{"compound": "C₂₀H₁₄N₂", "space_group": "P1̄", "system": "pressure: 1 GPa", "method": "HSE06+D3", "a [Å]": 5.601, "b-axis length [Å]": 8.597, "c-axis lattice parameter [Å]": 12.94, "density [g/cc]": 1.521, "average nearest-neighbor distance ⟨dNN⟩ [Å]": 1.142, "shortest center-to-vertex distance in the C coordination polyhedron [Å]": 1.081, "measured": "C20H14N2 (P-1): a = 5.752, b = 8.88, c = 13.167 Å (single crystal, 296 K, single-crystal X-ray diffraction, on the paper's own axes)"}
{"compound": "SrB₆", "space_group": "Pm3̄m", "method": "DFT-r2SCAN", "a [Å]": 4.191, "density [g/cc]": 3.439, "average nearest-neighbor distance ⟨dNN⟩ [Å]": 1.902, "measured": "a = 4.2 Å (CaB6 type (D21)), density = 3.39 g/cm³ (288 K)"}
{"compound": "In₄CdP₄S", "space_group": "R3m", "system": "ε_biax = +2% in the (0001) plane", "method": "DFT-HSE06", "a [Å]": 4.252, "c-axis lattice parameter [Å]": 50.56, "density [g/cc]": 4.579, "average nearest-neighbor distance ⟨dNN⟩ [Å]": 2.553, "shortest center-to-vertex distance in the In coordination polyhedron [Å]": 2.505, "maximum distance from In to its first-shell neighbors [Å]": 2.579}
{"compound": "Bi₄SSeTe₄", "space_group": "R3m", "system": "ε_[112̄0] = -2%, uniaxial", "method": "r²SCAN+rVV10", "a [Å]": 4.284, "c-axis lattice parameter [Å]": 61.50, "density [g/cc]": 7.524, "average nearest-neighbor distance ⟨dNN⟩ [Å]": 3.015, "shortest center-to-vertex distance in the S coordination polyhedron [Å]": 3.003, "maximum distance from S to its first-shell neighbors [Å]": 3.033}
{"compound": "SmLiS₂", "space_group": "R3̄m", "method": "DFT-PBEsol", "a [Å]": 3.963, "c-axis lattice parameter [Å]": 17.96, "density [g/cc]": 4.514, "average nearest-neighbor distance ⟨dNN⟩ [Å]": 2.726}
{"compound": "C₆H₁₀N₂O₄", "space_group": "Ibam", "system": "pressure: 4 GPa", "method": "HSE06+D3", "a [Å]": 8.122, "b-axis length [Å]": 12.01, "c-axis lattice parameter [Å]": 6.435, "density [g/cc]": 1.843, "average nearest-neighbor distance ⟨dNN⟩ [Å]": 1.122, "shortest center-to-vertex distance in the O coordination polyhedron [Å]": 1.255, "measured": "C6H10N2O4 (Ibam): a = 8.251, b = 12.409, c = 7.026 Å (single crystal, 293 K, single-crystal X-ray diffraction, on the paper's own axes)"}
{"compound": "Ga₂InScO₆", "space_group": "Imm2", "method": "DFT-r2SCAN", "a [Å]": 3.299, "b-axis length [Å]": 23.82, "c-axis lattice parameter [Å]": 5.736, "density [g/cc]": 5.823, "average nearest-neighbor distance ⟨dNN⟩ [Å]": 1.976}
{"compound": "AlGa₂N₃", "space_group": "C222₁", "method": "DFT-HSE06", "a [Å]": 4.451, "b-axis length [Å]": 13.37, "c-axis lattice parameter [Å]": 4.457, "density [g/cc]": 5.223, "average nearest-neighbor distance ⟨dNN⟩ [Å]": 1.909}
{"compound": "SrO₂", "space_group": "Pnma", "method": "DFT-PBEsol", "a [Å]": 8.201, "b-axis length [Å]": 4.873, "c-axis lattice parameter [Å]": 5.145, "density [g/cc]": 3.864, "average nearest-neighbor distance ⟨dNN⟩ [Å]": 1.824, "shortest center-to-vertex distance in the O coordination polyhedron [Å]": 1.495, "measured": "SrO2 (I4/mmm): density = 4.78 g/cm³"}
{"compound": "PdVTa", "space_group": "P4mm", "system": "pressure: 4.5 GPa", "method": "DFT-r2SCAN", "a [Å]": 3.148, "c-axis lattice parameter [Å]": 9.159, "density [g/cc]": 12.38, "average nearest-neighbor distance ⟨dNN⟩ [Å]": 2.648, "shortest center-to-vertex distance in the Ta coordination polyhedron [Å]": 2.685, "maximum distance from Ta to its first-shell neighbors [Å]": 3.187}
{"compound": "PtPd2Al", "space_group": "Fmmm", "system": "-1% uniaxial strain along [100]", "method": "DFT-r2SCAN", "a [Å]": 7.488, "b-axis length [Å]": 7.759, "c-axis lattice parameter [Å]": 8.069, "density [g/cc]": 12.32, "average nearest-neighbor distance ⟨dNN⟩ [Å]": 2.560, "shortest center-to-vertex distance in the Pd coordination polyhedron [Å]": 2.513}
{"compound": "Al₅NbTi₆", "space_group": "P2/m", "system": "pressure: 8 GPa", "method": "DFT-r2SCAN", "a [Å]": 4.651, "b-axis length [Å]": 5.836, "c-axis lattice parameter [Å]": 6.863, "density [g/cc]": 4.625, "average nearest-neighbor distance ⟨dNN⟩ [Å]": 2.725, "shortest center-to-vertex distance in the Nb coordination polyhedron [Å]": 2.740}